- germanium disulfide (GeS₂) (#122), Al substitutional on Ge (Al_Ge), Al doping level: 25%: HSE calculated largest energy gap near the Fermi level 3.149 eV, calculated highest occupied to lowest unoccupied eigenvalue gap 0.000 eV, total spin moment per cell 0.999 Bohr magnetons, largest on-site spin moment 0.140 Bohr magnetons; vs measured: undoped GeS2 (phase not stated): band gap = 3.4 eV
- Cs3CoCl5 (I4/mcm): N12 calculated largest energy gap near the Fermi level 1.032 eV, calculated highest occupied to lowest unoccupied eigenvalue gap 1.032 eV
- Ga2 N1 P1 (#8): HSE calculated largest energy gap near the Fermi level 0.678 eV, calculated highest occupied to lowest unoccupied eigenvalue gap 0.678 eV
- chalcopyrite CuBS₂, Pd substitutional on Cu (Pd_Cu), sublattice concentration 1/8: HSE (remark: doubtful) calculated largest energy gap near the Fermi level 1.202 eV; vs measured: undoped CuBS2 (I-42d): band gap = 3.61 eV (powder, UV-Vis diffuse reflectance)
- ordered GaP₀.₇₅Sb₀.₂₅ (#38), Bi substitutional on Sb (Bi_Sb), sublattice concentration 1/4: HSE calculated largest energy gap near the Fermi level 0.629 eV, calculated highest occupied to lowest unoccupied eigenvalue gap 0.629 eV
- NaBa₃RuO₆ (sodium barium ruthenium oxide) (#167): DD-RSH-CAM (remark: not the ground state) calculated largest energy gap near the Fermi level 3.975 eV, calculated highest occupied to lowest unoccupied eigenvalue gap 3.975 eV, largest on-site spin moment 2.049 Bohr magnetons
- Cs₂ThI₆ (cesium thorium iodide) (#164), Cl substitutional on I (Cl_I), sublattice concentration 1/18: HSE calculated largest energy gap near the Fermi level 4.127 eV, calculated highest occupied to lowest unoccupied eigenvalue gap 4.127 eV
- WMo2S6 (Cm), neutral S-on-Mo antisite, 36-atom cell: N12 calculated largest energy gap near the Fermi level 0.372 eV, calculated highest occupied to lowest unoccupied eigenvalue gap 0.372 eV
- CaNiF₆ (calcium nickel fluoride) (#148): HLE16 calculated largest energy gap near the Fermi level 1.606 eV, calculated highest occupied to lowest unoccupied eigenvalue gap 1.606 eV
- Al3 As1 In3 P5 (#1), Pb substitutional on In (Pb_In) (site 2 of 3), sublattice concentration 1/6: DFT-LDA calculated largest energy gap near the Fermi level 0.251 eV, calculated highest occupied to lowest unoccupied eigenvalue gap 0.000 eV
- Cd2HgZn3S6 (P3m1): RS-DDH calculated largest energy gap near the Fermi level 2.037 eV, calculated highest occupied to lowest unoccupied eigenvalue gap 2.037 eV
- Pb₄Cd₃SnSe₈ (lead cadmium tin selenide) (#6), neutral Se vacancy (V_Se) (site 5 of 8), supercell of 32 atoms: HSE12s calculated largest energy gap near the Fermi level 0.761 eV, calculated highest occupied to lowest unoccupied eigenvalue gap 0.761 eV
- CsAgAu2Se2 (C2/m): HSEsol calculated largest energy gap near the Fermi level 2.260 eV, calculated highest occupied to lowest unoccupied eigenvalue gap 2.260 eV
- YInGeS4 (P21), neutral Y-on-In antisite, 28-atom cell: r²SCAN calculated largest energy gap near the Fermi level 1.338 eV, calculated highest occupied to lowest unoccupied eigenvalue gap 1.338 eV
- In1 P1 S1 Zn1 (#160), Ga substitutional on Zn (Ga_Zn), sublattice concentration 1/7: HSE calculated largest energy gap near the Fermi level 0.682 eV, calculated highest occupied to lowest unoccupied eigenvalue gap 0.203 eV, total spin moment per cell 1 Bohr magnetons, largest on-site spin moment 0.285 Bohr magnetons
- magnesium sulfide (MgS) (#216), neutral S self-interstitial (Sᵢ), supercell of 54 atoms: evGW@r²SCAN calculated largest energy gap near the Fermi level 4.698 eV, calculated highest occupied to lowest unoccupied eigenvalue gap 4.698 eV
- Ba₃In₂P₄ (barium indium phosphide) (#15), As substitutional on P (As_P) (site 1 of 2), sublattice concentration 1/16: r²SCAN+D3(BJ) calculated largest energy gap near the Fermi level 1.496 eV, calculated highest occupied to lowest unoccupied eigenvalue gap 1.496 eV
- naquite (iron monosilicide): HSE calculated largest energy gap near the Fermi level 1.477 eV, calculated highest occupied to lowest unoccupied eigenvalue gap 1.477 eV; vs measured: band gap = 0.06 eV (electrical transport)
- ordered ZnS₀.₃₇₅Se₀.₂₅Te₀.₃₇₅ (#6), P substitutional on Se (P_Se) (site 2 of 2), sublattice concentration 1/4: GGA-PBEsol calculated largest energy gap near the Fermi level 0.744 eV, calculated highest occupied to lowest unoccupied eigenvalue gap 0.000 eV
- Cd1 S2 Se10 Zn11 (#146), widely separated impurity pair: HSE calculated largest energy gap near the Fermi level 2.348 eV, calculated highest occupied to lowest unoccupied eigenvalue gap 2.348 eV
- gallium fluoride (GaF₃) (#63), neutral F vacancy (V_F) (site 2 of 4), supercell of 24 atoms: HSE calculated largest energy gap near the Fermi level 4.950 eV, calculated highest occupied to lowest unoccupied eigenvalue gap 0.963 eV, total spin moment per cell 1 Bohr magnetons, largest on-site spin moment 0.078 Bohr magnetons; vs measured: undoped GaF3 (rhombohedral, R-3c): band gap = 9.6 eV
- tellurium dioxide (TeO₂) (#15), Se substitutional on Te (Se_Te), sublattice concentration 1/8: r²SCAN+rVV10 calculated largest energy gap near the Fermi level 3.026 eV, calculated highest occupied to lowest unoccupied eigenvalue gap 3.026 eV; vs measured: undoped TeO2 (amorphous): optical gap = 3.79 eV (UV optical absorption)
- ordered Mg₀.₁₂₅Cd₀.₇₅Zn₀.₁₂₅Se (#119), neutral antisite Zn on the Cd sublattice (Zn_Cd), supercell of 32 atoms: HSE calculated largest energy gap near the Fermi level 1.769 eV, calculated highest occupied to lowest unoccupied eigenvalue gap 1.769 eV
- KTlTe₂ (potassium thallium telluride) (#140), In substitutional on Tl (In_Tl), sublattice concentration 1/8: HISS calculated largest energy gap near the Fermi level 1.146 eV, calculated highest occupied to lowest unoccupied eigenvalue gap 1.146 eV
- ScAlTa₂O₈ (scandium aluminum tantalum oxide) (#10), Ge substitutional on Al (Ge_Al), sublattice concentration 1/4: r²SCAN+D3(BJ)-ATM calculated largest energy gap near the Fermi level 2.744 eV, calculated highest occupied to lowest unoccupied eigenvalue gap 0.000 eV
- ordered Hf₀.₅Zr₀.₅O₂ (#109), neutral Hf vacancy (V_Hf), supercell of 48 atoms: vdW-DF-C09 calculated largest energy gap near the Fermi level 3.276 eV, calculated highest occupied to lowest unoccupied eigenvalue gap 0.079 eV
- I1 O6 Pb1 Sc1 (#149), neutral Sc self-interstitial (Scᵢ), supercell of 27 atoms: GGA-PBEsol (remark: doubtful: the result may have an error that comes from the set-up or the analysis) calculated largest energy gap near the Fermi level 0.926 eV
- barium manganite (BaMnO₃) (#160), neutral O vacancy (V_O) (site 1 of 3), supercell of 30 atoms: GGA-PBEsol calculated largest energy gap near the Fermi level 0.804 eV, calculated highest occupied to lowest unoccupied eigenvalue gap 0.804 eV
- ordered CdSe₀.₃₇₅Te₀.₆₂₅ (#8), Bi substitutional on Te (Bi_Te) (site 2 of 3), sublattice concentration 1/10: HSE calculated largest energy gap near the Fermi level 0.651 eV, calculated highest occupied to lowest unoccupied eigenvalue gap 0.000 eV
- potassium octahydrotriborate (KB₃H₈) (#63), neutral K vacancy (V_K), supercell of 72 atoms: PBEsol+D3(BJ) calculated largest energy gap near the Fermi level 5.426 eV, calculated highest occupied to lowest unoccupied eigenvalue gap 0.000 eV
- LiCO2 (P21/c), neutral C vacancy, 32-atom cell: DD-PBE0 calculated largest energy gap near the Fermi level 7.128 eV, calculated highest occupied to lowest unoccupied eigenvalue gap 7.128 eV
- Ga4Al4As7Sb (Cm), neutral As vacancy (site 3 of 7), 32-atom cell: HSE calculated largest energy gap near the Fermi level 0.220 eV, calculated highest occupied to lowest unoccupied eigenvalue gap 0.000 eV